Calculated properties

crystal & symmetry & theory & result & lab value \\
\hline
IrSr$_2$Ba & Cmcm, no. 63 & r²SCAN+rVV10 & CIE L* 74; redness (a*) 0.00; CIELAB b* 3; CIELAB chroma 3 & - \\
AuCoSr$_2$N & P4/mmm, no. 123 & r²SCAN & ε′(633 nm) 1.7; imaginary part of the dielectric function at 633 nm 8.2 & - \\
AlPtY & Pnma, no. 62 & r²SCAN & spectral width of the hyperbolic regime 0.00 eV; avg. Im ε$_{inter}$ for λ from 800 to 2500 nm 38 & - \\
ordered Ta$_{0.5}$Nb$_{0.5}$S$_2$ & Pm, no. 6 & r²SCAN+rVV10 & rate of change of the band gap with pressure -25.6 meV/GPa; calculated change in band gap per unit volumetric strain 0.94 eV; calculated derivative of the smallest direct gap with respect to ln V 0.49 eV; volume dependence of the magnetic moment, ∂ln m/∂ln V 0.51; bulk modulus −V(∂P/∂V) 36.8 GPa & - \\
TiSrO$_3$ & R-3c, no. 167 & HSE06 & calculated lowest direct bandgap 3.40 eV; calculated band-gap energy (incl. SOC) 3.39 eV & TiSrO3 (Pm-3m): smallest direct gap 3.85 eV (spectroscopic ellipsometry at room temperature); TiSrO3 (cubic perovskite): band gap 3.25 eV (indirect) \\
Sn$_2$Ca$_6$NF & Fm-3m, no. 225 & r²SCAN & electron effective mass 0.13 m₀ & - \\
Sn$_2$AlMgBa & I-4m2, no. 119 & r²SCAN & Ba 5d partial density of states at the Fermi level per eV per Ba atom 0.45; Al 3p partial density of states at the Fermi level per eV per Al atom 0.24; Sn 5s partial density of states at the Fermi level per eV per Sn atom 0.076; Sn 5p partial density of states at the Fermi level per eV per Sn atom 0.48 & - \\
KH & Fm-3m, no. 225 & r²SCAN & calculated lowest direct bandgap 3.88 eV & - \\
In$_3$ZnSr$_3$ & C2/m, no. 12 & r²SCAN & Bader volume averaged over Sr sites 22.9 Å3; Bader volume averaged over Zn sites 26.6 Å3; Bader volume averaged over In sites 43.1 Å3 & - \\
Ta3Mo3B4 & Amm2 & r²SCAN & 400–700 nm absorption cross section per volume of a sphere in water in the small-particle limit 10 μm²/μm³; 700–1350 nm absorption cross section per volume of a sphere in water in the small-particle limit 4.3 μm²/μm³ & - \\
C$_5$H$_3$Br$_2$N & Pnma, no. 62 & r²SCAN+rVV10 & hole eff. mass (c direction) 0.87 m₀; hole effective mass along [010] 2.9 m₀; hole eff. mass (a direction) 12 m₀ & - \\
PdAu6Sn & P-6m2 & r²SCAN & 400–700 nm absorption cross section per volume of a sphere in water in the small-particle limit 20 μm²/μm³; 700–1350 nm absorption cross section per volume of a sphere in water in the small-particle limit 3.3 μm²/μm³ & - \\
ordered Ba$_{0.5}$Sr$_{0.5}$F & R-3m, no. 166 & r²SCAN & E$_f$ -3.10 eV per atom & - \\
Zr$_3$CTe & Cmcm, no. 63 & r²SCAN & D(E$_F$) with spin-orbit interaction 0.29 per eV per atom & - \\
RhCrV$_2$ & P4/mmm, no. 123 & r²SCAN & unscreened Drude plasma energy 3.76 eV; smallest eigenvalue of the unscreened plasma frequency tensor 3.45 eV; energy of the lowest-lying plasmon 10.53 eV; total solar absorptance of an opaque surface 38 %; luminous transmittance of a 10 nm thick film 14 %; spectral width of the hyperbolic regime 0.00 eV & - \\
Al$_2$CuPtNi$_2$Ti$_2$ & P-4m2, no. 115 & r²SCAN & nearest-neighbour Cu–Al distance 2.57 Å; nearest-neighbour Ni–Al distance 2.57 Å; nearest-neighbour Ti–Ni distance 2.57 Å; nearest-neighbour Ti–Pt distance 2.62 Å & - \\
Na$_2$SbBr$_5$ & C2, no. 5 & r²SCAN + SOC & valence-band spin splitting Δ$_v$ 3 meV; conduction-band spin splitting Δ$_c$ 2 meV & - \\
Sn$_2$AuBa$_8$ & C2/m, no. 12 & r²SCAN & cell volume per atom 45.0 A^3/atom & - \\
Co$_4$YSi & P-6m2, no. 187 & r²SCAN & intensity reflection coefficient at 450 nm 53 %; intensity reflection coefficient at 550 nm 62 %; intensity reflection coefficient at 633 nm 65 %; intensity reflection coefficient at 650 nm 65 % & - \\
ScMgSn2 & I4/mmm & r²SCAN & B$_0$ 63 GPa & - \\
InCo$_2$Ti$_2$ & Immm, no. 71 & r²SCAN & EFG tensor eigenvalue V$_{zz}$ for Ti -1.65 ×10²¹ V/m²; electric field gradient asymmetry η at the titanium nucleus 0.59; unsigned quadrupole coupling constant (QCC) of Ti 9.86 MHz; highest pure quadrupole resonance frequency of titanium 2.03 MHz; EFG tensor eigenvalue V$_{zz}$ for Co 1.96 ×10²¹ V/m²; electric field gradient asymmetry η at the cobalt nucleus 0.56 & - \\
UYLiSe$_4$ & Imma, no. 74 & r²SCAN+rVV10 & average Li Bader charge 0.90 e; average Y Bader charge 1.96 e; average U Bader charge 2.00 e; average Se Bader charge -1.21 e & - \\
Ga$_4$Mn$_3$CaO$_{12}$ & Im-3, no. 204 & r²SCAN+U & volume magnetization μ$_{0M}$ 0.64 T; spin polarisation P(E$_F$) 100 % & - \\
Y5IrGe2 & Pnma & r²SCAN & number of electrons in occupied 4p states per Ge atom 3.3; occupied Ge 4p band centre relative to E$_F$ -1.99 eV & - \\
GaIn$_2$Pd$_8$ & Immm, no. 71 & r²SCAN & CIE L* 82; redness (a*) 1; CIELAB b* 5; CIELAB chroma 5 & - \\
Ni$_2$MnMgC & P4/mmm, no. 123 & r²SCAN + SOC & MCA constant -1.22 MJ/m³; magnetocrystalline energy -0.43 meV per magnetic atom & - \\
Sn$_4$InMg$_4$ & I4/m, no. 87 & r²SCAN & CIE L* 92; redness (a*) 2; CIELAB b* 0.00; CIELAB chroma 2 & - \\
Ba3GeO5 & I4/mcm & r²SCAN & electron effective mass 0.47 m₀ & - \\
La3CoGa & C2/m & r²SCAN & spectral width of the hyperbolic regime 0.00 eV; avg. Im ε$_{inter}$ for λ from 800 to 2500 nm 42 & - \\
InRh$_2$Y & P4/mmm, no. 123 & r²SCAN & Bader volume averaged over Y sites 14.0 Å3; Bader volume averaged over Rh sites 21.2 Å3; Bader volume averaged over In sites 16.2 Å3 & - \\
Lu4Al2O9 & P21/c & r²SCAN & hole effective mass at 2° from the normal to the bc plane 8.3 m₀; hole effective mass m$_h$* at 2° from [001] 17 m₀; hole effective mass along [010] 26 m₀ & - \\
RuCo$_4$Sc & F-43m, no. 216 & r²SCAN + SOC & Sc orbital moment for magnetization along the a axis -0.018 Bohr magnetons; Co orbital moment for magnetization along the a axis 0.085 Bohr magnetons; Ru orbital moment for magnetization along the a axis 0.071 Bohr magnetons & - \\